Computed values

At the LAK level, HgBe3S2Se2 (Pmm2) (+0.8% biaxial strain in the (001) plane) shows a V/N of 19.0 Å3/atom.

According to GGA-PBEsol, ZrV₃P₂ (I4mm) has a bulk modulus K of 194 GPa.

At the HSE06 level, Cr₂O (P-3m1) (remark: not the ground state; doubtful; without LO-TO splitting) shows a maximum zone-center phonon frequency (no LO-TO splitting) of 488 1/cm.

According to r²SCAN, LuScNb₂O₈ (Cm) has a formation energy from the elements of -3.34 eV per atom.

According to LDA, Sc₃Te (Cmcm) (on the lattice of Sc3Se) has a mean density of states in a window of roughly ±0.2 eV centred on EF of 0.970 states/eV per atom.

According to PET-OMAD-S (machine-learned potential), RuPt₂Al₄ (R-3m) (+1% uniaxial strain along [0001]) has a V/N of 15.0 Å3/atom.

At the r2SCAN+D3(BJ)-ATM level, ZrPdZnIn (Imm2) shows a mean density of states in a window of roughly ±0.4 eV centred on EF of 0.349 states/eV per atom.

At the MACE-MPA-0 (machine-learned potential) level, InGa5B2N8 (R3m) (remark: without LO-TO splitting) shows a maximum zone-center phonon frequency (no LO-TO splitting) of 1087 1/cm.

According to r2SCAN+D3(BJ), Sn₂Pt₂S₆TeSe (Cm) has a V/N of 22.3 Å3/atom.

According to r²SCAN, CoGe2 (I4/mcm) has a formation energy from the elements of 0.05 eV per atom.

At the r²SCAN level, LaRu (P6₃/mmc) shows an electrical resistivity at 300 K of 13.7 micro-ohm cm.

At the r2SCAN+D3(BJ) level, CuSCO3F3 (R-3) shows a mh* (harmonic average over directions) of 5.457 m0 and a highest Γ-point phonon frequency of the simulation cell of 1185 1/cm.

At the BEEF-vdW level, Ti₄ZnCoN₂ (Amm2) (-1.2% biaxial strain in the (010) plane) shows a mean density of states in a window of roughly ±0.2 eV centred on EF of 0.593 states/eV per atom.

At the r²SCAN level, BaSrTi₂N₄ (I-4) shows a low-frequency dielectric constant of 18.9.

According to HSE06, ScHfO (P4/nmm) has a formation energy from the elements of -1.94 eV per atom.

At the MACE-MPA-0 (machine-learned potential) level, Ca₂AuAg (P4/mmm) shows a formation energy from the elements of -0.57 eV per atom.

At the r²SCAN level, HfTiRuPtSb₂ (Cc) (+1.6% uniaxial strain along [010]) shows a maximum first-shell bond length around titanium of 3.239 Å and an average strain perpendicular to the loading direction of -0.475 %.

At the PBEsol+DMFT level, ScIrFeGa (F-43m) shows a long-time d-shell moment in the paramagnet (maximum over sites) of 1.302 Bohr magnetons, a max. d-shell μ_inst of 2.061 Bohr magnetons and a m*/m_band of 2.141.

According to r²SCAN, Ti₃Cu₄Sn₂ (P-62m) has a crystal density of 7.389 g/cm³, a mean nearest-neighbour (NN) spacing of 2.514 Å, a unit-cell edge length a of 6.399 Å, a lattice constant c of 4.025 Å and an average Sn-site bond length (9 nearest neighbors) of 2.723 Å.

According to optB88-vdW, SnZr2Se3S3 (P1) (remark: doubtful: the gap is so narrow that the bands may be crossed or inverted) has a calculated bandgap of 0.08 eV.

At the HSE06 level, YZnSn₂ (P4/nmm) (+0.5% biaxial strain in the (001) plane) shows a mean density of states in a window of roughly ±0.2 eV centred on EF of 0.354 states/eV per atom, an E_strain of 0.183 meV/atom and a mean biaxial stress (tension positive) of 0.559 GPa.

According to MS-PBEl, LaPt₂Al₂ (I4/mmm) has a V/N of 19.6 Å3/atom.

According to MS-B86bl, Ti2N2O (C2/m) (remark: doubtful: it includes the strain energy of another functional's geometry) has a formation energy from the elements of -1.79 eV per atom.

At the GGA-PBEsol level, NbSi₂C₃ (P3m1) (remark: without LO-TO splitting) shows a maximum zone-center phonon frequency (no LO-TO splitting) of 778 1/cm.

At the r2SCAN+rVV10 level, BN (P-6m2) (at 3 GPa) shows a V/N of 8.2 Å3/atom. Measurements on BN (F-43m) at ambient pressure find a volume of 5.91 Å³/atom (diffraction).

According to HSE06, Sc6AlGaSi4 (C2/m) has a V/N of 18.6 Å3/atom.

At the r²SCAN level, RbIn2TlSe4 (P-6m2) (+1% biaxial strain in the (10-10) plane) shows a lowest ω_opt(Γ) (< 0 if imaginary) of 31.28 1/cm, a one-third of the trace of the high-frequency dielectric tensor of 7.625 and a zero-frequency electronic refractive index (directional average) of 2.761.

According to GGA-PBEsol, IrPt₃Sn₈ (Pm-3m) has a Debye characteristic temperature from elastic data of 204.3 K.

According to EAM (force field), Ta₅Mo (Cmmm) has a lowest ω_opt(Γ) (< 0 if imaginary) of 69.74 1/cm.

At the r²SCAN level, CaThF₆ (Fm-3m) shows a calculated Eg (direct) of 7.883 eV.

At the rVV10 level, Sr₂H₄SeS₃ (Cm) (-2% uniaxial strain along [001]) shows a lowest ω_opt(Γ) (< 0 if imaginary) of 22.42 1/cm.

At the PBEsol+DMFT level, Ag2TiSe3 (Imm2) (on the lattice of Ag2SnSe3) shows a long-time d-shell moment in the paramagnet (maximum over sites) of 0.000 Bohr magnetons and a max. d-shell μ_inst of 1.500 Bohr magnetons.